Computed values

[PET-OMat-S (machine-learned potential)] NiFe2 intermetallic (Fm-3m, No. 225): volume = 13.5 Å³/atom
[DFT (PBE)] HgBe2SeTe2 (I-4m2, No. 119): bulk modulus = 52 GPa
[DFT (PBE)] PtPdNi2 intermetallic (P4mm, No. 99): volume = 13.3 Å³/atom
[DFT (PBE)] Ga2ZnO4 (gallium zinc oxide) (R3m, No. 160): density = 5.722 g/cm³, mean distance to the nearest neighbour = 1.974 Å, lattice constant a = 3.215 Å, lattice constant c = 26.14 Å, mean distance from the Ga site to its first shell of neighbours = 2.019 Å [experimental value: Ga2ZnO4 (spinel, Fd-3m): density 6.17 g/cm³ (single crystal)]
[MS2] Ru2GeSi (Pmn2_1, No. 31): density of states within about 0.2 eV of the Fermi level = 0.655 states/eV per atom
[DFT (PBE)] CdHgIn2Al2O8 (Pm, No. 6), under biaxial strain of -0.8% in the (001) plane: volume = 12.7 Å³/atom
[DFT (PBEsol)] TiO2(B) (C2/m, No. 12): static dielectric constant = 31.0 [experimental value: TiO2 (phase not stated): static permittivity 85 (at 10 GHz)]
[AM05] Ti5Co11 (P4mm): density of states within about 0.4 eV of the Fermi level = 1.221 states/eV per atom, spin polarisation near the Fermi level = -22.45 %, largest spin moment on one atom = 0.880 μB
[DFT (PBEsol)] K3Na3Cu6As4 (potassium sodium copper arsenide) (Cm, No. 8), under biaxial strain of -2.25% in the (001) plane: volume = 21.2 Å³/atom
[DFT (PBEsol)] SnPtS4 (tin platinum sulfide), nanosheet: computed smallest direct gap = 1.737 eV
[DFT (PBE)] TaNbC2 (Imma): formation energy = -0.64 eV/atom
[DFT-LDA] AgAuRe2O8 (silver gold rhenium oxide) (I-4, No. 82): computed band gap = 1.06 eV
[RPBE] cristobalite-type BPO4, -0.5% axial strain in the [110] direction (remark: doubtful): hole mass (harmonic mean over directions) = 3.873 m_e
[DFT (PBE)] Ge3C (P-4m2, No. 115), [100], [001] shear strain component = +1.2%: density of states within about 0.2 eV of the Fermi level = 0.111 states/eV per atom, energy relative to the unstrained cell = 0.625 meV/atom, shear stress = 0.944 GPa
[MACE-MPA-0 (machine-learned potential)] AlB2-type ThNi2: shear modulus (Hill average) = 11.01 GPa, Young's modulus (Hill average) = 31.94 GPa, elastic constant C11 = 133.5 GPa, elastic constant C12 = 122.1 GPa, elastic constant C13 = 86.11 GPa, elastic constant C33 = 132.5 GPa
[PET-OMAD-S (machine-learned potential)] InGaSb2 (indium gallium antimonide) (P3m1, No. 156): shear modulus (Hill average) = 21.20 GPa, Young's modulus (Hill average) = 54.77 GPa, elastic constant C11 = 71.67 GPa, elastic constant C12 = 32.04 GPa, elastic constant C13 = 24.41 GPa, elastic constant C33 = 90.05 GPa
[HSE06@PBE] Sn2BiTaO6 (tin bismuth tantalum oxide) (Amm2, No. 38): computed smallest direct gap = 3.434 eV
[mBJ] xanthoconite Ag3AsS3: computed smallest direct gap = 2.316 eV [experimental value: Ag3AsS3 (R3c): smallest direct gap 2.17 eV (optical absorption)]
[HSE06@PBE] Ga8Se5S3 (P3m1, No. 156), +1% equibiaxial strain in (0001), other strain components zero: computed band gap = 1.69 eV
[DFT-LDA] orthorhombic perovskite KNbO3, -2% axial strain in the [100] direction: computed smallest direct gap = 3.267 eV
[RPBE] Pb2SbF (P4/mmm, No. 123): elastic Debye temperature = 169.5 K
[MACE-MPA-0 (machine-learned potential)] ZrNb2MoN4 (P2/m), +1.6% uniaxial strain along [010], other dimensions held: energy relative to the unstrained cell = 4.154 meV/atom, uniaxial stress, positive in tension = 7.251 GPa
[rev-vdW-DF2] NiCu2Al intermetallic (Cmmm, No. 65), under biaxial strain of +1.5% in the (010) plane: density of states within about 0.2 eV of the Fermi level = 0.521 states/eV per atom, mean Fermi velocity = 4.716 10⁵ m/s
[DFT-LDA] MoReS3Se (P3m1, No. 156): magnetic moment = 0.03 μB/atom
[PET-MAD-S 1.6 (machine-learned potential)] rock-salt NbC (Fm-3m), at 4.5 GPa: volume = 11.1 Å³/atom [experimental value: NbC (Fm-3m) at ambient pressure: volume 11.16 Å³/atom (diffraction)]
[revPBE] rock-salt HfN (Fm-3m, No. 225): volume = 11.8 Å³/atom [experimental value: volume 11.53 Å³/atom (diffraction)]
[DFT (PBEsol)] Hf3NbO8 (hafnium niobium oxide) (P2/m, No. 10): formation energy = -3.35 eV/atom
[DFT (PBEsol)] WMo2 intermetallic (P-3m1, No. 164), +2.4% axial strain in the [0001] direction (remark: without LO-TO splitting): highest zone-center phonon = 242 cm-1
[MACE-MPA-0 (machine-learned potential)] RhPtCd4 intermetallic (I4/mmm, No. 139): lowest optical phonon at the zone centre (negative if imaginary) = 29.43 cm⁻¹
[r2SCAN meta-GGA] paraelectric LiTaO3, under biaxial strain of +1.5% in the (0001) plane: volume = 10.8 Å³/atom [experimental value: unstrained LiTaO3 (R3c): volume 10.57 Å³/atom (293 K, diffraction)]
[DFT (PBE)] HfNb3O8 (hafnium niobium oxide) (C2/m, No. 12): density = 6.636 g/cm³, mean distance to the nearest neighbour = 2.051 Å, lattice constant a = 9.809 Å, lattice constant b = 6.110 Å, lattice constant c = 4.887 Å, β of the conventional cell = 90.75 °
[CHGNet 0.3.0 (machine-learned potential)] epsilon-FeSi: volume = 10.9 Å³/atom